Computed values

| formula | case | method | computed widest gap near the Fermi level [eV] | computed gap between filled and empty levels [eV] | experiment |
|---|---|---|---|---|---|
| c-BAs | bismuth on the arsenic site (Bi_As), 1/27 substitution | M08-HX | 3.550 | 3.550 | undoped BAs (zincblende, F-43m): band gap = 1.83 eV (single crystal, UV-Vis transmission) |